First-principles data

Compound; Space group; Theory; Remark; Result; experimental value
LaAu10Bi; Pmmm, orthorhombic; r2SCAN meta-GGA; -; "per-atom electron population of the occupied La(5d) states 1.9; mean energy of the filled lanthanum 5d states measured from the Fermi level -3.48 eV; per-atom electron population of the occupied La(4f) states 0.2; mean energy of the filled lanthanum 4f states measured from the Fermi level -2.51 eV; per-atom electron population of the occupied Au(5d) states 9.7; mean energy of the filled gold 5d states measured from the Fermi level -4.48 eV"; -
MgCu; Pm-3m, cubic; r2SCAN meta-GGA; -; "L* value 93; a* value -4; CIELAB yellow-blue coordinate b* 0.00; C* (CIELAB color) 4"; -
BaAg2Bi2; P4/nmm, tetragonal; r2SCAN+rVV10; -; "real part ε_1 of the complex permittivity for 633 nm light 7.2; Im(ε) at 633 nm 15"; -
RhSn4; I4_1/acd, tetragonal; r2SCAN meta-GGA; -; N(E_F) including spin-orbit coupling 0.36 per eV per atom; -
PdTeSe; P2_1/m, monoclinic; r2SCAN meta-GGA; -; "Pd 4d contribution to N(E_F) in states per eV per Pd atom 0.32; Te 5s contribution to N(E_F) in states per eV per Te atom 0.037; Te 5p contribution to N(E_F) in states per eV per Te atom 0.37; Se 4p contribution to N(E_F) in states per eV per Se atom 0.43"; -
In5Al; P4/mmm; r2SCAN meta-GGA; -; "minimum In–Al interatomic distance 3.08 angstrom; In–In nearest-neighbor distance 3.23 angstrom"; -
In2Sn5Bi2; C2/m, monoclinic; r2SCAN+rVV10; -; "L* value 92; a* value 0.00; CIELAB yellow-blue coordinate b* -1; C* (CIELAB color) 1"; -
MAB phase Mn2AlB2; -; r2SCAN meta-GGA; -; "normalized volume derivative of the magnetic moment, (V/M)(dM/dV) 2.31; bulk modulus 130 GPa"; -
Li3Co(BO3)2; P-1, triclinic; r2SCAN+U; -; "E above hull 75 meV atom⁻¹; density 2.81 g cm⁻³"; -
olivine-type Mg2SiSe4; -; r2SCAN meta-GGA; -; "Pugh's ratio B/G 1.85; speed of longitudinal sound waves 4.61 km/s; transverse wave speed c_T 2.59 km/s; Debye-averaged speed of sound 2.88 km/s; Debye temp. 300 K; minimum phonon thermal conductivity 0.66 W/mK"; -
NiPd2Pt2; I4/mmm; r2SCAN meta-GGA; -; "Ni 3d contribution to N(E_F) in states per eV per Ni atom 0.69; Pd 4d contribution to N(E_F) in states per eV per Pd atom 0.89; Pt 5d contribution to N(E_F) in states per eV per Pt atom 0.63"; -
CoP4O11; P21/c; r2SCAN+U; -; "E above hull 0.0 meV atom⁻¹; density 2.84 g cm⁻³"; -
C15H12N2O; P-1, triclinic; r2SCAN+rVV10; -; "minimum C–H interatomic distance 1.08 angstrom; minimum C–N interatomic distance 1.30 angstrom; minimum C–O interatomic distance 1.35 angstrom; C–C nearest-neighbor distance 1.38 angstrom"; -
Mg3ZnTe4; P-43m; r2SCAN+rVV10; -; energy separation between the two highest valence bands 0.00 eV; -
YMgPd2In4; Amm2, orthorhombic; r2SCAN meta-GGA; -; "absorptive part of the interband relative permittivity at 3 eV 13; absorptive part of the interband relative permittivity at 5 eV 5.0"; -
Bi2TeSe2; Immm, orthorhombic; r2SCAN+rVV10; -; "bismuth electric field gradient (V_zz) 18.7 ×10²¹ V/m²; (V_xx − V_yy)/V_zz at the Bi site 0.02; size of the Bi NMR quadrupolar coupling C_Q 190 MHz; highest Bi NQR frequency 31.7 MHz; tellurium electric field gradient (V_zz) -44.9 ×10²¹ V/m²; (V_xx − V_yy)/V_zz at the Te site 0.16"; -
TiPt3; Pmmn, orthorhombic; r2SCAN meta-GGA; -; "absorptive part of the interband relative permittivity at 3 eV 30; absorptive part of the interband relative permittivity at 5 eV 8.2"; -
CsCeCdSe3; Cmcm, orthorhombic; r2SCAN+rVV10; -; "Pugh's ratio B/G 1.60; speed of longitudinal sound waves 2.92 km/s; transverse wave speed c_T 1.71 km/s; Debye-averaged speed of sound 1.89 km/s; Debye temp. 176 K; minimum phonon thermal conductivity 0.34 W/mK"; -
RaHfAs2; R-3m, rhombohedral; r2SCAN+rVV10; -; "real part ε_1 of the complex permittivity for 633 nm light 4.6; Im(ε) at 633 nm 13"; -
Ba2CoMnAl2F14; C2/c, monoclinic; r2SCAN+U; -; μ_0M 0.092 T; -
Y2NiIrAl; Imm2, orthorhombic; r2SCAN meta-GGA; -; "plasma frequency 3.97 eV; Fermi-surface rms average of v_F 4.01 ×10⁵ m/s; interconnect figure of merit ρλ 13.9 ×10⁻¹⁶ Ω m²; lowest free-carrier plasma energy 2.45 eV; maximum plasma energy ħω_p 5.32 eV; ρ × λ (best axis) 9.50 ×10⁻¹⁶ Ω m²"; -
OsOF5; Pna2_1, orthorhombic; r2SCAN+rVV10; -; "mean net atomic charge of Os from Bader analysis 3.12 e; mean net atomic charge of O from Bader analysis -0.49 e; mean net atomic charge of F from Bader analysis -0.53 e"; -
Y4RuPt3; P4/mmm, tetragonal; r2SCAN meta-GGA; -; maximum ρλ over the transport axes 15.0 ×10⁻¹⁶ Ω m²; -
Ca2HfPt4Si3; P-4m2, tetragonal; r2SCAN meta-GGA; -; formation enthalpy -1.03 eV/atom; -
Hf3AlC2 MAX phase; -; r2SCAN meta-GGA; metallic, and in good metals electrons carry most of the heat; "carrier thermal conductivity at 300 K according to the Wiedemann–Franz law 36 W/mK; Pugh's ratio B/G 1.26; speed of longitudinal sound waves 5.64 km/s; transverse wave speed c_T 3.51 km/s; Debye-averaged speed of sound 3.87 km/s; Debye temp. 464 K; minimum phonon thermal conductivity 1.1 W/mK"; -
ZrHg3; Pm-3m, cubic; r2SCAN meta-GGA; -; zirconium electric field gradient (V_zz) 0.00 ×10²¹ V/m²; -
Cs5CaNi4F15; P63/mmc; r2SCAN+U; -; average volume per atom 17.0 A^3/atom; volume 17.04 Å³/atom (300 K, diffraction)
Y3Ni2PdIn3; P-62m, hexagonal; r2SCAN meta-GGA; -; "per-atom electron population of the occupied Y(4d) states 2.1; mean energy of the filled yttrium 4d states measured from the Fermi level -2.00 eV; per-atom electron population of the occupied Ni(3d) states 8.9; mean energy of the filled nickel 3d states measured from the Fermi level -1.56 eV; per-atom electron population of the occupied Pd(4d) states 9.3; mean energy of the filled palladium 4d states measured from the Fermi level -3.32 eV"; -
Ca4PdN; C2/c, monoclinic; r2SCAN meta-GGA; -; "minimum Ca–N interatomic distance 2.40 angstrom; minimum Ca–Pd interatomic distance 2.84 angstrom"; -
C3H8INO2; P2_1/c, monoclinic; r2SCAN+rVV10; -; electron effective mass 8.00 m₀; -
Sc4CNS2; P2/m, monoclinic; r2SCAN meta-GGA; -; "modulus of rigidity 103 GPa; modulus of elasticity 247 GPa; Poisson coefficient 0.21; density 3.80 g cm⁻³; bulk modulus 140 GPa; universal anisotropy index A^U 0.05"; -
Zn2CoF6; C2/c; r2SCAN+U; -; bulk modulus K 70 GPa; -